* trigonal SnSi5C6 (space group P3m1, trigonal): LDA mean electron effective mass 0.45 electron masses
* Mg2Pb3S5 (space group R-3m), -2% uniaxial strain along [1-100]: PBEsol lowest optical phonon at the zone centre (negative if imaginary) 39.01 cm⁻¹
* rhombohedral CsLi2As (space group R-3m, rhombohedral): MACE-MPA-0 (machine-learned potential) elastic constant C44 6.25 GPa, Poisson's ratio (Hill average) 0.224
* rhombohedral Cd3HgSe4 (space group R3m, rhombohedral): LDA volume 27.5 Å³ per atom
* GaAl3BP5 (space group R3m): HSE06 formation energy -0.47 eV per atom
* rhombohedral In2TeSe (space group R3m, rhombohedral): rev-vdW-DF2 lowest optical phonon at the zone centre (negative if imaginary) 34.59 cm⁻¹
* cubic YbPdAg4 (space group F-43m, cubic), constrained to the YbPdCu4 lattice: r2SCAN+SOC (remark: doubtful) density of states within about 0.2 eV of the Fermi level 1.404 states/eV per atom
* orthorhombic Ba2MgCd3Ge4 (space group C222, orthorhombic), (001) plane strained biaxially by +0.5%: PBEsol volume 24.3 Å³ per atom
* orthorhombic Pd2Al (space group Cmc21, orthorhombic): r2SCAN-L density of states within about 0.2 eV of the Fermi level 0.312 states/eV per atom
* monoclinic YLu3O8 (space group Cm, monoclinic): r2SCAN mean electron effective mass 4.11 electron masses
* hexagonal ZrAuIn (space group P63mc, hexagonal): PET-OMAD-S (machine-learned potential) shear modulus (Hill average) 42.85 GPa, Young's modulus (Hill average) 112.7 GPa, energy relative to the F-43m structure 21.76 meV/atom, Poisson's ratio (Hill average) 0.315, longitudinal speed of sound in a polycrystal 3.789 km/s, transverse speed of sound in a polycrystal 1.968 km/s
* 2H-YCuO2 (space group P63/mmc, hexagonal): PET-OMAD-S (machine-learned potential) shear modulus (Hill average) 54.94 GPa, Young's modulus (Hill average) 143.6 GPa, elastic constant C11 195.5 GPa, elastic constant C12 57.74 GPa, elastic constant C13 89.21 GPa, elastic constant C33 284.6 GPa
* rhombohedral InGaS2 (space group R3m, rhombohedral), (0001) plane strained biaxially by -2%: PBE0 calculated smallest direct gap 3.106 eV
* orthorhombic WMoRu4Ag2 (space group Amm2, orthorhombic): HSE06 calculated band gap 0.00 eV
* Al2BAs3 (space group I-4m2): PBEsol volume 19.6 Å³ per atom
* Ba4In3Ga3Si2 (space group Imm2): r2SCAN+SOC volume 30.7 Å³ per atom
* tetragonal NaCu2PSe4 (space group I-42m, tetragonal): PBEsol hole mass (harmonic mean over directions) 0.731 m_e, highest zone-centre vibration of the computed cell 376.7 cm⁻¹
* Rh3AsP (space group I212121), +0.8% biaxial strain in the (100) plane: PBEsol lowest optical phonon at the zone centre (negative if imaginary) -67.58 cm⁻¹
* tetragonal AgCa2GaTe4 (space group I-42m, tetragonal): HSE06 mean electron effective mass 0.22 electron masses
* trigonal Al6P2AsSb3 (space group P3m1, trigonal), (11-20) plane strained biaxially by -3%: r2SCAN+D3(BJ) volume 23.9 Å³ per atom
* Fe2Co (space group Fd-3m), on the lattice of Fe2Pd: PBEsol density of states within about 0.2 eV of the Fermi level 1.423 states/eV per atom, spin polarisation near the Fermi level -54.96 %, largest spin moment on one atom 2.117 μB
* tetragonal barium diazenide (space group I4/mmm, tetragonal): PBEsol resistivity at 300 K 17.2 μΩ cm
* triclinic Cu2Hg2Sc2TeS5 (space group P1, triclinic): PET-OMAD-S (machine-learned potential) (remark: without LO-TO splitting) highest zone-center phonon frequency 357 cm⁻¹
* monoclinic Sr2CaIn3Bi6 (space group C2/m, monoclinic): HSE06 density of states within about 0.4 eV of the Fermi level 0.386 states/eV per atom
* orthorhombic MgHfZnGa (space group Pmmm, orthorhombic), (010) plane strained biaxially by +0.75%: HSE06 volume 17.8 Å³ per atom
* monoclinic Cs5H4F (space group C2/m, monoclinic): PET-MAD-S 1.6 (machine-learned potential) (remark: without LO-TO splitting) highest zone-center phonon frequency 669 cm⁻¹
* rhombohedral Zr2CSn (space group R-3m, rhombohedral): LDA calculated band gap 0.00 eV
* orthorhombic Zn3SeTe2 (space group Pmm2, orthorhombic): PBEsol lowest optical phonon at the zone centre (negative if imaginary) 38.70 cm⁻¹
* hexagonal baria (space group P63mc, hexagonal): PBEsol (remark: without LO-TO splitting) highest zone-center phonon frequency 377 cm⁻¹ [measured: BaO (Fm-3m): highest zone-centre phonon 146 cm⁻¹ (infrared TO mode)]
* orthorhombic InAlPAs (space group Pmm2, orthorhombic): r2SCAN (remark: without LO-TO splitting) highest zone-center phonon frequency 413 cm⁻¹
* rhombohedral Pb7S2Se3Te2 (space group R3m, rhombohedral): PBEsol volume 37.3 Å³ per atom
* D022 titanium trialuminide (space group I4/mmm, tetragonal): rSCAN calculated band gap 0.00 eV [measured: TiAl3 (phase not stated): band gap 0 eV (metallic, no gap)]